Simulation summary

optB88-vdW gives nickel orthotitanate (Ni2TiO4) (Fd-3m) a maximum spin magnetic moment on a single atom of 1.526 Bohr magnetons. PBEsol predicts that Te (P3121) (remark: doubtful: it relaxed to a cell whose proportions differ from the given one's by over 8%) has a volume of 32.0 Å³/atom. When it is measured, the volume is 33.94 Å³/atom (diffraction).